Computed values

DFT-r2SCAN predicts that tetragonal Rb₃Ca₂F₇ (I4/mmm, No. 139) has a V/N of 18.8 Å3/atom.
r²SCAN+U gives BaMnO2 (P3121) a V/N of 17.5 Å3/atom.
DFT-r2SCAN predicts that Ba2AgO3Br (Cmcm) has a V/N of 23.0 Å3/atom.
DFT-r2SCAN predicts that SrCaInN (Cmcm) has a V/N of 24.4 Å3/atom.
DFT-HSE06 gives orthorhombic Lu₃GaO₆ (Cmc2₁, No. 36) a V/N of 12.6 Å3/atom.
DFT-r2SCAN predicts that triclinic Rb₃₄Sr₇S₂₄ (P1, No. 1) has a V/N of 37.2 Å3/atom.
DFT-PBE predicts that Ni7Cu2Al5 (R-3m) has a V/N of 11.9 Å3/atom.
In experiments on Ni3TeO6 (R3), the volume is 10.34 Å³/atom (diffraction). r²SCANh gives rhombohedral Ni₃TeO₆ (R-3, No. 148) a V/N of 10.7 Å3/atom.
DFT-PBE gives TlAlSe2 (C2/c) a V/N of 30.2 Å3/atom.
DFT-r2SCAN gives triclinic Ni₂CoAlSe₄ (P1, No. 1) a V/N of 20.9 Å3/atom.
DFT-r2SCAN gives orthorhombic LiCa₂CuN₂ (Pmmm, No. 47) a V/N of 15.3 Å3/atom.
DFT-PBE predicts that hexagonal HfTa₂B₆ (P6/mmm, No. 191) has a V/N of 9.4 Å3/atom.